First-principles data

When zinc-blende GaSb (F-43m) is calculated with DFT-PBEsol, the Voigt–Reuss–Hill shear modulus is 30.79 GPa, the VRH Young's modulus is 77.32 GPa, the C11 is 81.92 GPa, the C12 is 38.19 GPa, the C44 is 38.72 GPa and the isotropic Poisson ratio (VRH) is 0.256. Measurements on it find a shear modulus of 34.2 GPa (isotropic average of measured elastic constants), a Young's modulus of 76 GPa (sphalerite), a C11 of 88.38 GPa (zinc blende, 300 K), a C12 of 40.27 GPa (zinc blende, 300 K), a C44 of 43.2 GPa (zinc blende, 300 K) and a Poisson's ratio of 0.3 (sphalerite). We ran PET-OMat-S (machine-learned potential) on Ba3Au2Zn2P4 (P-3m1) (6 GPa) and found that its volume per atom is 22.9 Å^3/atom. When UCuGa (P63/mmc) is calculated with DFT-PBEsol, the E_form is -0.06 eV atom⁻¹. We ran r2SCAN+rVV10 on CuMn2Se4 (C2/m) and found that its net magnetic moment μ is 1.00 μB per atom. When BaSrScFeO6 (F-43m) is calculated with r2SCAN+rVV10 (remark: not the ground state), the volume per atom is 12.2 Å^3/atom. We ran BLYP on HfRhAgSn (F-43m) and found that its E_form is -0.26 eV atom⁻¹. We ran rVV10 on C3H12GaN (R3m) (2 GPa) and found that its computed min. direct gap is 5.493 eV. We ran GAM on LiIn2GaI4 (P2/m) (remark: doubtful) and found that its conduction-band effective mass is 0.37 mₑ. We ran DFT (r2SCAN) on Cr3Si-type Mo3Al ((111) in-plane biaxial strain of +2.25%, no out-of-plane cell relaxation) and found that its nearest-neighbor distance averaged over all atoms is 2.583 Å, its minimum first-shell coordination distance d_min of Mo is 2.512 Å and its distance from Mo to its farthest first-shell neighbor is 3.107 Å. We ran SevenNet-l3i5+D3(BJ) (machine-learned potential) on CdHg3S4 (R3m) (+1.2% uniaxial strain along [11-20]) and found that its volume per atom is 25.9 Å^3/atom. When Ba7AlBi2O2 (I4/mmm) is calculated with MACE-MPA-0 (machine-learned potential), the volume per atom is 36.0 Å^3/atom. We ran DFT-PBEsol on ordered NbW0.8Mo0.2 (P4/mmm) (remark: without LO-TO splitting) and found that its highest-frequency Γ mode without LO–TO splitting is 262 cm-1. We ran HSE06+D3(BJ) on ordered BiGaSe2Te0.25S0.75 (Pm) and found that its computed band gap is 0.17 eV. When GaBN2 (R3m) is calculated with DFT (r2SCAN), the compression modulus is 251 GPa. We ran DFT (r2SCAN) on Rh3AgCu2Al2 (Pmmm) (under uniaxial strain of -0.8% in the [010] direction) and found that its unit-cell edge length a is 4.153 Å, its cell parameter along the b axis is 4.220 Å, its unit-cell parameter c is 6.082 Å, its density is 9.310 g cm⁻³, its nearest-neighbor distance averaged over all atoms is 2.555 Å and its minimum first-shell coordination distance d_min of Rh is 2.523 Å. When C7H8O2Te (P-1) (at 1 GPa) is calculated with DFT (LDA) (remark: doubtful), the hole effective mass (harmonic mean over directions) is 1.637 mₑ.